DFT results

| Formula | Space group | System | Functional | Remark | EA [eV] | observed |
|---|---|---|---|---|---|---|
| GaScO3 | P3m1, #156 | nanosheet, 1 layer | PBE+D3(BJ) | doubtful | 4.59 | - |
| diindium pentatelluride | Cmc21, #36 | nanosheet, 1 layer | r2SCAN+D4 | - | 3.85 | - |
| β-gallium sesquioxide(1 0 0) surface | C2/m, #12 | 18.2 Å film | PBE | - | 5.05 | electron affinity 4 eV (single crystal, (100) face, photoemission spectroscopy) |
| wurtzite boron nitride(11-20) surface | - | 11.5 Å film | LDA | - | 3.14 | BN (cubic, F-43m): electron affinity -0.3 eV |
| Sb2Se2Te | R3m | sheet, 3 layers | PBE+D3(BJ) | doubtful | 5.29 | - |
| Ga2AlAs2Sb | P3m1 | (11-20) surface, 8.3 Å film | PBE | - | 3.97 | - |
| PbPTe3 | R-3, #148 | nanosheet, 2 layers | LDA | - | 4.40 | - |
| InGaSSe | - | nanosheet | LAK | doubtful | 3.40 | - |